Q: What does DFT (PBEsol) give for AuNb [Pmma, no. 51]?
A: The bulk modulus is 203 GPa.

Task: estimate the PET-MAD-S 1.6 (machine-learned potential) result for CdSe (cadmium selenide) [R3m, no. 160] (-2% uniaxial strain along [1-100]).
Answer: volume 28.7 Å³/atom
When unstrained CdSe (P63mc) is measured, the volume is 28.05 Å³/atom (diffraction).

Task: estimate the HSE06 hybrid DFT result for geikielite (MgTiO3) [R-3] (-4.5% uniaxial strain along [0001]).
Answer: computed smallest direct gap 5.277 eV
Measurements on unstrained MgTiO3 (R-3) find a band gap of 3.7 eV (298 K).

Task: estimate the PET-OMAD-S (machine-learned potential) result for Cu2Mg2P4Sr3 [P-3m1, no. 164].
Answer: lowest optical phonon at the zone centre (negative if imaginary) 63.31 cm⁻¹

Task: estimate the WC result for B4ScV [P6/mmm, no. 191].
Answer: density of states within about 0.2 eV of the Fermi level 0.202 states/eV per atom

Task: estimate the rVV10 result for SeS (selenium monosulfide) [P1, no. 1] (+1.5% biaxial strain in the (010) plane) (remark: doubtful: it relaxed to a cell whose proportions differ from the given one's by over 8%).
Answer: energy relative to the unstrained cell 1.937 meV/atom and mean in-plane stress, positive in tension 0.826 GPa

Q: What does r2SCAN meta-GGA give for MoO6W [R3m, no. 160] (+2% uniaxial strain along [0001], other dimensions held)?
A: The energy relative to the unstrained cell is 3.464 meV/atom and the uniaxial stress, positive in tension is 3.854 GPa.

Task: estimate the PET-OMAD-S+D3(BJ) (machine-learned potential) result for 4H-tin(IV) sulfide [P63mc, no. 186] (at 4 GPa).
Answer: volume 19.6 Å³/atom

Task: estimate the DFT (PBEsol) result for AlGaIn2Sb4 [Cm, no. 8].
Answer: elastic Debye temperature 220.7 K

Q: What does r2SCAN meta-GGA give for ScAlSi2O7 [C2]?
A: The static dielectric constant is 11.0.

Q: What does SevenNet-l3i5 (machine-learned potential) give for Cl4K2RbTl [P2/m, no. 10]?
A: The formation energy is -1.77 eV/atom.

Q: What does PET-OMAD-S (machine-learned potential) give for HfP4Ta3 [Pm-3m, no. 221] (remark: without LO-TO splitting)?
A: The highest zone-center phonon is 382 cm-1.